{"formula": "B3KO9Zn4", "sg": "P2/c", "xc": "revTPSS", "formation enthalpy [eV atom⁻¹]": -1.89}
{"formula": "AsCu4KS4", "sg": "P21", "case": "on the r2SCAN structure", "xc": "B3LYP", "remark": "it relaxed far from the starting structure", "theoretical band gap [eV]": 2.68}
{"formula": "cubic diamond (carbon)", "xc": "revPBE", "theoretical minimum direct band gap [eV]": 5.56, "measured": "smallest direct gap 7.4 eV (diamond, single crystal, 300 K, type IIa, optical)"}
{"formula": "Au2Y", "sg": "I4/mmm", "xc": "PBE0", "formation enthalpy [eV atom⁻¹]": -0.88, "measured": "formation enthalpy -253.8 kJ/mol (high-temperature direct synthesis calorimetry)"}
{"formula": "hexagonal close-packed technetium", "xc": "DFT-r2SCAN", "E_coh [eV atom⁻¹]": 6.25, "measured": "cohesive energy 6.85 eV per atom (hexagonal)"}
{"formula": "Pd2Si", "sg": "P-62m", "xc": "HSEsol", "unit-cell parameter a [Å]": 6.402, "cell length c [Å]": 3.465, "measured": "a = 6.49, c = 3.45 Å (C22 type)"}
{"formula": "pyrochlore yttrium dititanate", "sg": "Fd-3m", "xc": "revTPSS", "unit-cell parameter a [Å]": 10.117, "measured": "a = 10.095 Å (pyrochlore, X-ray diffraction)"}
{"formula": "CsHgSe3Y", "sg": "Cmcm", "case": "on the r2SCAN+rVV10 structure", "xc": "DD-r2SCANH with spin-orbit coupling", "theoretical minimum direct band gap [eV]": 2.75, "measured": "band gap 2.54 eV (single crystal, (001) face, single-crystal optical absorption)"}
{"formula": "neighborite (sodium magnesium fluoride)", "xc": "BEEF-vdW", "formation enthalpy [eV atom⁻¹]": -3.38, "measured": "formation enthalpy -1716 kJ/mol (298 K)"}
{"formula": "O6Os2Rb", "sg": "Fd-3m", "xc": "MS2", "magnetization M [μB per atom]": 0.00}
{"formula": "LaB4", "sg": "P4/mbm", "xc": "BLYP", "atomic volume [Å^3/atom]": 11.5, "measured": "volume 11.21 Å³/atom (diffraction)"}
{"formula": "Y-123 (Y-123)", "xc": "DFT-r2SCAN", "remark": "without LO-TO splitting", "highest optical phonon frequency at Γ [1/cm]": 576}
{"formula": "I5LaO16V", "sg": "P21/c", "xc": "DFT-r2SCAN", "magnetization M [μB per atom]": 0.04}
{"formula": "In2S5Zn2", "sg": "R3m", "xc": "HSE06+D3", "theoretical band gap [eV]": 1.09, "measured": "band gap 2.62 eV (IIIa, 300 K, direct, E perpendicular to c, reflection)"}
{"formula": "BaIn2O4", "sg": "P21/c", "xc": "revTPSS", "atomic volume [Å^3/atom]": 14.9, "measured": "volume 14.68 Å³/atom (diffraction)"}
{"formula": "orthorhombic cesium lead tribromide", "sg": "Pnma", "xc": "BLYP", "electronic dielectric constant": 4.00}